Compound	Symmetry	Case	Theory	Result	observed
Mg2Cd4Se3Te3	Cm, No. 8	neutral vacant magnesium site (Va_Mg) (next to 3 Se and 1 Te), 36-atom cell	HSE06	calculated width of the largest electronic gap close to E_F 1.694 eV; calculated energy gap between occupied and unoccupied states 0.000 eV	-
Li3ScB2O6	P21/c, No. 14	oxygen-site fluorine (F_O) (site 3 of 3), 1 in 24	DD-RSH-CAM	calculated width of the largest electronic gap close to E_F 6.688 eV; calculated energy gap between occupied and unoccupied states 2.140 eV; net spin magnetization integrated over the cell 1 μ_B; max. atomic spin moment m_s 0.606 μ_B	-
Zn8CdSe9	P1	far pair	HSE06	calculated width of the largest electronic gap close to E_F 2.192 eV; calculated energy gap between occupied and unoccupied states 2.192 eV; pair interaction energy (negative = attractive) -0.013 eV	-
Ca2AuO2Br	R-3m	neutral Au-on-Br antisite, 24-atom cell	LDA	calculated width of the largest electronic gap close to E_F 2.760 eV; calculated energy gap between occupied and unoccupied states 2.760 eV	-
kesterite Cu2ZnGeS4	I-4	Ir substituting for Ge, 1 in 4	RS-DDH	calculated width of the largest electronic gap close to E_F 0.265 eV; calculated energy gap between occupied and unoccupied states 0.000 eV	undoped Cu2ZnGeS4 (I-4): band gap = 2.25 eV (single crystal, spectroscopic ellipsometry at room temperature)
HfSn2PtS8	P3m1	-	vdW-DF3-opt2	calculated width of the largest electronic gap close to E_F 0.639 eV; calculated energy gap between occupied and unoccupied states 0.639 eV	-
Cs2NaGaF6	R-3m, No. 166	-	B3LYP	calculated width of the largest electronic gap close to E_F 8.682 eV; calculated energy gap between occupied and unoccupied states 8.682 eV	-
In2Ga3As4Sb	I-4m2	-	HISS+SOC	calculated width of the largest electronic gap close to E_F 0.529 eV; calculated energy gap between occupied and unoccupied states 0.529 eV	-
Rb2K2OBr2	I4/mmm	-	HSE06	calculated width of the largest electronic gap close to E_F 2.123 eV; calculated energy gap between occupied and unoccupied states 2.123 eV	-
Ga3N2P	Cm, No. 8	nitrogen-site silicon (Si_N) (site 3 of 4), 1 in 12	HSE06	calculated width of the largest electronic gap close to E_F 0.323 eV; calculated energy gap between occupied and unoccupied states 0.323 eV; net spin magnetization integrated over the cell 1 μ_B; max. atomic spin moment m_s 0.221 μ_B	-
MgIn2Se4	I-4, No. 82	-	HSE06	calculated width of the largest electronic gap close to E_F 2.305 eV; calculated energy gap between occupied and unoccupied states 2.305 eV	-
NaAlPO4F	C2/c, No. 15	phosphorus-site silicon (Si_P), 1 in 4	DD-r2SCANH	calculated width of the largest electronic gap close to E_F 6.030 eV; calculated energy gap between occupied and unoccupied states 4.124 eV; net spin magnetization integrated over the cell 1 μ_B; max. atomic spin moment m_s 0.432 μ_B	-